Simulation summary

Formula, Space group, Case, lab value, Theory, Remark, Volume [Å³/atom]
Al6P4SbAs, C222, -, -, PET-OMAD-S (machine-learned potential), -, 22.1
Mg2TiSiN4, Pmn21, +0.5% (001) biaxial strain, -, PET-MAD-S 1.6 (machine-learned potential), -, 11.6
CdMoF6, R-3, -, -, DFT-r2SCAN, -, 14.7
TlCoCl3, P63/mmc, parallel (FM) spin order, -, MS-B86bl, -, 26.7
Sn4GeTe5, I4/mmm, +1.5% [001] uniaxial strain, -, DFT-PBEsol, -, 30.5
Ag3Pd5, C2/m, "C2/m-ordered, unlike-pair fraction 46%", -, DFT (LDA), -, 14.8
Ba3Ag3AuIn2, Cm, -0.5% (100) biaxial strain, -, PET-OMat-S (machine-learned potential), -, 31.0
HgSn4Se5, R-3m, -, -, PET-OMat-S (machine-learned potential), -, 27.1
hexagonal Cr2N, -, -, volume = 9.97 Å³/atom (diffraction), DFT-PBEsol, -, 9.3
GeMgSe2, Cmc21, -, -, DFT-r2SCAN, doubtful: it relaxed to a cell whose proportions differ from the given one's by over 8%, 25.4
InSe, C2/m, -0.5% biaxial strain in the (100) plane, -, HSE06+D3, -, 28.0
cubic perovskite TlNiF3, Pm-3m, -, -, DFT-HSE06, -, 14.0
PdSn4, Ccce, +2% biaxial strain in the (001) plane, unstrained PdSn4 (Ccce): volume = 23.55 Å³/atom (diffraction), PET-OMAD-S (machine-learned potential), -, 24.0
SrFeAl2, Cmcm, -, -, DFT-HSE06, not the ground state; doubtful, 22.9
Sr6TaO8, Fm-3m, -, -, SevenNet-l3i5 (machine-learned potential), -, 18.0
TlSnSbBr6, P312, -1.2% (0001) biaxial strain, -, DFT-HSE06, -, 39.2